Simulation summary

When O2Sn (phase not stated) is measured, the band gap is 3.6 eV (bulk, approximate).
Q: What does HSE06 hybrid DFT give for O2Sn (space group Ibam)?
A: The calculated band gap is 3.13 eV.

Task: estimate the HSEsol result for Cd3HgS2Te2 (space group P3m1).
Answer: volume 29.1 Å³ per atom

Experimentally, GaGeMn (P4/nmm) has a saturation moment per atom of 0.553 μB (Cu2Sb type).
Task: estimate the AM05 result for GaGeMn (space group P4/nmm).
Answer: magnetic moment 0.55 μB per atom

Q: What does AM05 give for Au2BaIn2Mg (space group P-3m1) (remark: doubtful: it includes the strain energy of another functional's geometry)?
A: The formation energy is -0.51 eV per atom.

Task: estimate the DFT (PBEsol) result for CsH2Pt (space group Cmcm).
Answer: bulk modulus 19 GPa

Q: What does revPBE0 give for CuInMgS4Zn (space group I-4) (under +2.25% shear between [001] and [110])?
A: The calculated smallest direct gap is 2.974 eV.

Q: What does r2SCAN meta-GGA give for CaLa2Zn3 (space group P4/mmm)?
A: The formation energy is -0.30 eV per atom.

Task: estimate the PBEsol+DMFT result for Y6Co4NiPd (space group I4/mmm) (-2.4% uniaxial strain along [100]).
Answer: largest lasting moment of a d shell in the paramagnet 0.518 μB, largest instantaneous moment of a d shell 1.512 μB and mass enhancement of the quasiparticles 1.910

Q: What does HSE06 hybrid DFT give for TaIrCoAl (space group R3m) (-3% biaxial strain in the (110) plane, other dimensions held)?
A: The largest spin moment on one atom is 1.759 μB.

Task: estimate the HSE06 hybrid DFT result for Mg2Cd4S3Se3 (space group P3m1) (at 1.5 GPa).
Answer: calculated band gap 2.13 eV

Task: estimate the SOGGA result for AgY3Zn2 (space group P-3m1).
Answer: calculated band gap 0.00 eV

Q: What does r2SCAN meta-GGA give for WRu3Si4 (space group R3) (remark: without LO-TO splitting)?
A: The highest zone-center phonon is 434 cm⁻¹.

Q: What does r2SCAN meta-GGA give for ScSi (space group Pnma) (remark: without LO-TO splitting)?
A: The highest zone-center phonon is 399 cm⁻¹.

Task: estimate the PET-OMAD-S (machine-learned potential) result for BaGaSr2 (space group P4mm).
Answer: volume 41.2 Å³ per atom

Q: What does rigid-ion Morse (force field) give for BaCaGe4O10 (space group P1) (remark: doubtful)?
A: The elastic Debye temperature is 411.2 K.

Task: estimate the BEEF-vdW result for Ga2TeSe (space group R-3m) (+1.5% shear strain between [11-20] and [1-100]).
Answer: density of states within about 0.2 eV of the Fermi level 0.477 states/eV per atom, mean Fermi velocity 8.120 10⁵ m/s, energy relative to the unstrained cell 0.408 meV/atom and shear stress 0.321 GPa

Q: What does DFT-LDA give for GaSbSi (space group P-3m1)?
A: The density of states within about 0.2 eV of the Fermi level is 0.078 states/eV per atom, the shear modulus (Hill average) is 38.43 GPa, the Young's modulus (Hill average) is 96.11 GPa, the elastic constant C11 is 114.7 GPa, the elastic constant C12 is 40.95 GPa and the elastic constant C13 is 31.23 GPa.

Q: What does PET-OMat-S (machine-learned potential) give for LaAg3Au (space group Imm2)?
A: The highest zone-centre vibration of the computed cell is 180.3 cm⁻¹.

Task: estimate the SevenNet-0 (machine-learned potential) result for Co4GdMn (space group F-43m) (remark: not the ground state; without LO-TO splitting).
Answer: highest zone-center phonon 282 cm⁻¹

Q: What does PBE0 give for ordered SnS1.5Se0.5 (space group P-1) (biaxially strained by +1.6% in the (100) plane, cell otherwise fixed)?
A: The calculated smallest direct gap is 2.372 eV.

Task: estimate the MS2 result for B2NP (space group P-4m2) (under 4 GPa pressure).
Answer: calculated smallest direct gap 0.856 eV

Q: What does r2SCAN meta-GGA give for CoLaSi3 (space group Fmm2)?
A: The density of states within about 0.4 eV of the Fermi level is 0.342 states/eV per atom.

Q: What does DFT-LDA give for CuRuZn2 (space group P4/mmm)?
A: The lowest optical phonon at the zone centre (negative if imaginary) is 122.7 cm⁻¹.

In the lab, unstrained GaN (P63mc) shows a highest zone-centre phonon of 692 cm⁻¹ (300 K, inelastic x-ray scattering).
Q: What does WC give for wurtzite GaN (space group P63mc) (+1% biaxial strain in the (10-10) plane) (remark: without LO-TO splitting)?
A: The highest zone-center phonon is 661 cm⁻¹.